Computed values

Task: estimate the vdW-DF2 result for Ag3Cl5 [C2/m, monoclinic] (+1% uniaxial strain parallel to [010]).
Answer: volume 27 Å³/atom

Task: estimate the PET-OMat-S (machine-learned potential) result for Cu4BeZnGe2Se6Te2 [Pm, monoclinic].
Answer: volume 23 Å³/atom

Task: estimate the r2SCAN meta-GGA result for PuTl3 [Pm-3m, cubic].
Answer: volume 27 Å³/atom

Q: What does DFT (PBEsol) give for La4NiO8 [Cmmm, orthorhombic] (+1% uniaxial strain parallel to [001])?
A: The volume is 13 Å³/atom.

Q: What does r2SCAN meta-GGA give for AuIn [Pnma] (+2.4% uniaxial strain along [100])?
A: The volume is 21 Å³/atom.

Task: estimate the DFT (PBEsol) result for HfZr2S6 [P-3m1, trigonal].
Answer: volume 18 Å³/atom

Task: estimate the MACE-MPA-0 (machine-learned potential) result for Co5Ni2Si2Ge2 [P3m1] (+1% uniaxial strain along [11-20]).
Answer: volume 12 Å³/atom

Task: estimate the DFT (PBEsol) result for ZrPt2In [P4/mmm, tetragonal].
Answer: volume 18 Å³/atom

Q: What does SevenNet-l3i5 (machine-learned potential) give for Sc3SbO3 [C2/m, monoclinic]?
A: The volume is 16 Å³/atom.

Measurements on MnPt3 (Pm-3m) find a volume of 14.80 Å³/atom (diffraction).
Q: What does DFT (PBEsol) give for MnPt3 [P63/mmc, hexagonal]?
A: The volume is 15 Å³/atom.

Task: estimate the DFT (PBEsol) result for BaMgAgGa [R3m] (at 3 GPa).
Answer: volume 25 Å³/atom

Q: What does PET-OMat-S (machine-learned potential) give for Ni3Al5 [C2/m, monoclinic]?
A: The volume is 13 Å³/atom.

In experiments on CuCoP2O7 (P1) at ambient pressure, the volume is 10.79 Å³/atom (293 K, diffraction).
Task: estimate the SevenNet-0 (machine-learned potential) result for CuCoP2O7 [C2, monoclinic] (16 GPa).
Answer: volume 10 Å³/atom

Task: estimate the SevenNet-l3i5 (machine-learned potential) result for KRuO3 [Pm-3m, cubic].
Answer: volume 12 Å³/atom

Q: What does PET-OMAD-S (machine-learned potential) give for BeHgZn2S4 [R3m, rhombohedral]?
A: The volume is 19 Å³/atom.

Task: estimate the MACE-MPA-0 (machine-learned potential) result for Cu4Ga3Sn3 [P3m1].
Answer: volume 19 Å³/atom

Task: estimate the r2SCAN meta-GGA result for CaZnBiSb [I4/mmm].
Answer: volume 27 Å³/atom

Experimentally, unstrained Cr2B (I4/mcm) has a volume of 9.67 Å³/atom (diffraction).
Task: estimate the DFT (PBEsol) result for CuAl2-type Cr2B (+1% uniaxial strain parallel to [001]).
Answer: volume 9 Å³/atom

Task: estimate the r²SCAN+rVV10 result for Ca2VInAl2S8 [P-42m, tetragonal].
Answer: volume 23 Å³/atom

Q: What does r²SCAN+D3(BJ) give for Nb2MoTe6 [C2/m, monoclinic] (+1% (100) biaxial strain)?
A: The volume is 27 Å³/atom.

Task: estimate the r²SCAN+rVV10 result for Ta4WTe10 [R3m, rhombohedral].
Answer: volume 27 Å³/atom

Q: What does PET-OMat-S (machine-learned potential) give for Fe6O [P-31m, trigonal]?
A: The volume is 14 Å³/atom.

Task: estimate the DFT (PBEsol) result for Ag5FCl4 [I4/mmm] (+2.4% biaxial strain in the (001) plane).
Answer: volume 21 Å³/atom

Q: What does r²SCAN+rVV10 give for H2Zn2O3 [P-3m1, trigonal]?
A: The volume is 9 Å³/atom.